NiGe₂ (nickel digermanide) (#58) was studied in MS-PBEl, where its density of electronic states g(E) within roughly 0.4 eV on either side of the Fermi level equals 0.376 states/eV per atom. SiGe (P-3m1) (+1.5% biaxial strain in the (0001) plane) was studied in BEEF-vdW, where its volume equals 22.7 Å^3/atom. La₃SnO (#221) ((001) biaxial strain, ε = +0.8%) was studied in r2SCAN meta-GGA, where its mass density equals 6.991 g cm⁻³, its average nearest-neighbor distance equals 2.743 angstrom, its d_min(La–first shell) equals 2.516 angstrom, its first-shell La bond distance (max.) equals 2.551 angstrom and its strain perpendicular to the (001) plane equals -0.546 %. Ag3PO4 (R3c) was studied in MACE-MPA-0 (machine-learned potential), where its volume equals 14.5 Å^3/atom. In experiments on Ag3PO4 (P-43n), the volume is 13.68 Å³/atom (diffraction). Within HSE06 hybrid DFT, Si₂CGe (#31) (+1.2% uniaxial strain parallel to [010]) is found to have a density of electronic states g(E) within roughly 0.2 eV on either side of the Fermi level of 0.138 states/eV per atom. Within DFT (PBEsol), Ba₂TlInBr₅Cl (#1) is found to have a conduction-band effective mass of 1.17 m_e. Within HSE06 hybrid DFT, Ba₂CaSbBr₂Cl (#123) (in the unit cell of Sr₂CaSbBr₂Cl) is found to have a calculated band gap of 1.15 eV. ordered GeS₀.₂Se₀.₆Te₀.₂ (#160) was studied in DFT (PBEsol), where its lowest optical phonon frequency at Γ (imaginary shown as negative) equals 44.51 cm-1.